Simulation summary

In the lab, HgS (F-43m) shows a melting point of 820 °C (β (black)). beta-HgS [F-43m] was studied in r²SCAN, where its temperature of fusion (T$_{fus}$) equals 787.7 K. Experiment gives CoSi2 (Fm-3m) a volume of 12.87 Å³/atom (diffraction). CoSi$_2$ [#64] was studied in PBEsol, where its V/N equals 12.3 Å³/atom.